First-principles data

| Formula | Space group | Functional | Cell volume per atom [Å3/atom] | experiment |
|---|---|---|---|---|
| Ag3Sn2Ge3P6 | I-43m | r2SCANh | 21 | volume = 20.26 Å³/atom (diffraction) |
| trigonal Li2In4Se4S | P-3m1 | r2SCAN+rVV10 | 26 | - |